Cd4As2S (P3m1), (11-20) surface, 4.4 Å film; DFT (PBEsol); electron affinity: 3.51 eV
CuAlSSe (Cm, no. 8), neutral sulfur antisite on the selenium site, (11-20) biaxial strain ε = -2.25% (indexed on the ordered crystal's axes), 36 atoms per cell, elemental reference states; DFT (PBE); defect formation enthalpy ΔH<sub>f</sub>: -0.27 eV
ordered Sn<sub>0.5</sub>Si<sub>0.5</sub>O<sub>2</sub> (Cmmm, no. 65); DFT-LDA; calculated maximum bandgap in the neighbourhood of the Fermi energy: 2.230 eV; calculated energy separation between the highest filled and lowest empty states: 2.230 eV
GeSi<sub>3</sub>C<sub>3</sub>Sn (P3m1, no. 156), neutral native tin interstitial, 32-atom cell, μ<sub>i</sub> = μ<sub>i</sub>(pure element); vdW-DF (remark: doubtful: it includes the strain energy of another functional's geometry); defect formation enthalpy ΔH<sub>f</sub>: 5.55 eV
ordered W<sub>0.5</sub>Mo<sub>0.5</sub>Si<sub>2</sub> (Fddd, no. 70); WC; N(E) within ~0.4 eV of E<sub>F</sub>: 0.127 states/eV per atom
K<sub>2</sub>GeAs<sub>2</sub> (Ibam, no. 72), neutral vacancy on the arsenic sublattice, 30-atom supercell; DFT (PBE); total spin magnetic moment of the cell: 1 Bohr magnetons; largest local spin magnetic moment μ<sub>spin</sub>: 0.109 Bohr magnetons
ordered W<sub>0.5</sub>Mo<sub>0.5</sub>Se<sub>2</sub> (P-6m2, no. 187), neutral vacancy on the selenium sublattice (next to 3 W), +0.75% biaxial strain in the (0001) plane, 24-atom supercell; HSE06 hybrid DFT; calculated maximum bandgap in the neighbourhood of the Fermi energy: 1.015 eV; calculated energy separation between the highest filled and lowest empty states: 1.015 eV [experiment: W0.5Mo0.5Se2 (monolayer, P63/mmc): optical gap = 1.57 eV (monolayer, 300 K, photoluminescence)]
GaAl<sub>2</sub>B<sub>3</sub>N<sub>6</sub> (P3m1, no. 156), substitutional germanium on the boron site (site 2 of 3), 1-in-12 replacement; r2SCAN meta-GGA (remark: doubtful: the moment doesn't fit the electron count, so bands are partly filled on this k-mesh); total spin magnetic moment of the cell: 0.520 Bohr magnetons; largest local spin magnetic moment μ<sub>spin</sub>: 0.057 Bohr magnetons
TiNiSi4 (R-3m), (11-20) surface, 7.3 Å film; DFT (PBE); N(E) within ~0.2 eV of E<sub>F</sub>: 0.478 states/eV per atom
Li<sub>2</sub>Ga<sub>2</sub>AlGe (P1, no. 1), substitutional cadmium on the gallium site (site 3 of 4), 1-in-8 replacement; DFT (PBE); N(E) within ~0.4 eV of E<sub>F</sub>: 0.293 states/eV per atom
Ta<sub>3</sub>V<sub>3</sub>B<sub>4</sub> (P2/m, no. 10), neutral vacancy on the tantalum sublattice (12-fold site), 30-atom cell, μ<sub>i</sub> = μ<sub>i</sub>(pure element); r²SCAN+SOC (remark: doubtful: it includes the strain energy of another functional's geometry); defect formation enthalpy ΔH<sub>f</sub>: 3.60 eV
ordered Sb<sub>2</sub>Se<sub>0.5</sub>S<sub>0.5</sub>Te<sub>2</sub> (Pm, no. 6), free-standing 2D crystal, layer count 1; r²SCAN+rVV10; enthalpy of formation: -0.11 eV per atom
GaAl5N3As3 (P3m1); r2SCAN meta-GGA; cell parameter a: 3.556 Å; length of lattice vector c: 17.46 Å
CaInAl<sub>2</sub>As (P3m1, no. 156), neutral vacancy on the aluminum sublattice (4-fold site), 30-atom cell, μ<sub>i</sub> = μ<sub>i</sub>(pure element); PET-OMAD-S (machine-learned potential); defect formation enthalpy ΔH<sub>f</sub>: -0.39 eV
laurionite-type HPbOBr, (100) facet, 10.9 Å thick film; DFT-LDA (remark: doubtful: the cell isn't fully relaxed); E<sub>surf</sub>: 0.46 J m-2
GaAlNAs (R3m, no. 160), (11-20) facet, 3.5 Å thick film; DFT (PBE); electron affinity: 3.27 eV